Calculated properties

According to PBEsol, V substituting for Ti in Ti2NbZn3 (P4/mmm) (1 in 8) has a substitution energy of 0.51 eV. At the SevenNet-l3i5 (machine-learned potential) level, Y2RuCo (Fm-3m) shows a bulk modulus of 87 GPa. At the PBEsol level, bcc iron shows a density of states within about 0.4 eV of the Fermi level of 0.940 states/eV per atom, a spin polarisation near the Fermi level of 35.76 % and a largest spin moment on one atom of 2.111 μB. In experiments on it, the ordered moment is 2.2 μB (for Fe, neutron scattering). At the rev-vdW-DF2 level, a (110)-oriented film of Ca5Zn4Ge (film thickness ~10 Å, plane indexed on the ordered lattice, Li replacing the outermost Ca atoms) shows a work function of 3.41 eV. At the r²SCAN level, the (010) surface of MgV2Se4 (C2/m) (8.5 Å film) shows a density of states within about 0.2 eV of the Fermi level of 0.366 states/eV per atom. At the HSE06 level, the (11-20) facet of Mo2Ru3Ni (P3m1, #156) (thickness t = 6.8 Å) shows a density of states within about 0.2 eV of the Fermi level of 0.763 states/eV per atom. At the r²SCAN level, Mn_{Si} in CsCl-type cobalt monosilicide (Pm-3m, #221) (on 1 of 16 sublattice sites) (remark: doubtful: it includes the strain energy of another functional's geometry) shows a substitution energy of -1.42 eV. According to r²SCAN, WMoPt4 (P4/mmm, #123) has a lattice constant a of 2.766 Å, a lattice constant c of 11.98 Å, a density of 19.21 g/cm³, a mean distance to the nearest neighbour of 2.732 Å and a shortest distance between two atoms of 2.732 Å. At the HSE06 level, the (010) facet of Hf2TiCrC4 (C2/m, #12) (thickness t = 7.8 Å) shows a theoretical band gap of 0.00 eV. At the HSE06 level, Xe_{i}× in Ti3Ag3S8 (R-3m, #166) (28-atom supercell, elemental reference states) (remark: doubtful: it includes the strain energy of another functional's geometry) shows a formation energy of 2.67 eV. At the PBEsol level, the (001) facet of Ir2Co5 (C2/m, #12) (thickness t = 5.6 Å) (remark: doubtful: two programs disagree under PBEsol) shows a net magnetic moment of 1.43 μB/atom. At the r2SCAN+SOC level, the (110) facet of CaLa4Zn5 (P4/mmm, #123) (thickness t = 10.4 Å) shows a work function of 2.94 eV. At the PBEsol level, the (101) facet of Ti3MoCo2 (P4/mmm, #123) (thickness t = 8.6 Å) shows a density of states within about 0.2 eV of the Fermi level of 1.106 states/eV per atom. According to r2SCAN+SOC, the (001) facet of TiAu2Zn2 (Cmcm, #63) (thickness t = 8.6 Å) has a surface energy of 1.33 J/m2. According to MS-B86bl, a (111)-oriented film of YbIn3 (thickness of about 8 Å, with substitution of the outermost In by Pb) (remark: 4f levels left out) has a theoretical band gap of 0.00 eV. According to vdW-DF, the (001) facet of HfVO4 (P2_1/c, #14) (thickness t = 14.6 Å) has an electron affinity of 4.72 eV. At the HSE06 level, the (001) facet of LaCrS3 (Pnma, #62) (thickness t = 6.5 Å) shows a theoretical band gap of 1.82 eV. At the r²SCAN level, Si_{Ga} (next to 4 Co and 4 Fe) in FeCo3Ga4 (P4/mmm, #123) (on 1 of 16 sublattice sites) (remark: doubtful) shows a substitution energy of -0.16 eV. According to PET-OMat-S (machine-learned potential), the (11-20) surface of Co2AgAl4 (R3m) (5.6 Å film) has a surface energy of 1.26 J/m2. At the LDA level, Ni_{In} (site 2 of 2) in rhombohedral indium monoselenide (on 1 of 14 sublattice sites) (remark: doubtful) shows a net spin moment of the cell of 1 μB. At the r2SCAN+SOC level, P_{Se} in Hg4SeTe3 (Pmn2_1, #31) (on 1 of 4 sublattice sites) shows a substitution energy of 1.08 eV. At the PBEsol level, the (110) facet of TiMnIrSn (F-43m, #216) (thickness t = 4.4 Å) (remark: doubtful) shows a surface energy of 1.69 J/m2. According to r2SCAN+D3(BJ), a 2D sheet of RhSbS3 (P2_1/m, #11) (3L) has an ionization energy of 5.02 eV. At the r²SCAN level, the (10-10) facet of PdRhSe3 (R-3, #148) (thickness t = 3.7 Å) shows a surface energy of 0.43 J/m2.